Ag2GeS3 (Cmc21): calculated and measured properties

Volume: calculated: DFT-LDA 20.83 Å³/atom; PET-OMAD-S (machine-learned potential) 21.56 Å³/atom; DFT (PBE) 22.99 Å³/atom; vdW-DF2 25.26 Å³/atom; revTPSS 22.13 Å³/atom; DFT (PBEsol) 21.58 Å³/atom; MACE-MPA-0 (machine-learned potential) 23.17 Å³/atom; AM05 21.82 Å³/atom; r2SCAN meta-GGA 22.36 Å³/atom; HSE06 hybrid DFT 22.7 Å³/atom; MACE-MPA-0+D3(BJ) (machine-learned potential) 22 Å³/atom; PBE0 22.66 Å³/atom; optB88-vdW 22.81 Å³/atom; vdW-DF-cx 21.82 Å³/atom | expt.: 22.06 Å³/atom (diffraction)
Band gap: calculated: WC 0.51 eV; DFT (PBEsol) 0.42 eV; LMBJ 1.48 eV; r2SCAN meta-GGA 0.94 eV; DFT (PBE) 0.40 eV; r2SCAN with spin-orbit coupling, on the r2SCAN structure 0.92 eV; optB86b-vdW 0.38 eV; DFT-LDA 0.38 eV; an optimally tuned hybrid with spin-orbit coupling, on the r2SCAN structure 1.91 eV; HSE06 hybrid DFT 1.65 eV; PBE0 2.38 eV; GW (G₀W₀@r2SCAN) 1.46 eV; GW (G₀W₀@HSE06) 2.05 eV; DD-r2SCANH with spin-orbit coupling, on the r2SCAN structure 1.80 eV | expt.: 2.04 eV (optical gap, extrapolated as for an indirect gap, at an unstated temperature, by diffuse reflectance, on a polycrystalline sample); 1.98 eV (optical absorption edge)
Lattice thermal conductivity at 300 K: calculated: PET-OMat-S (machine-learned potential) 0.388 W/(m K); r2SCAN meta-GGA 0.382 W/(m K); DFT (PBEsol) 0.651 W/(m K) | expt.: 0.26 W/(m K) (thermal conductivity, polycrystal, 91% dense, 300 K, PPMS thermal transport)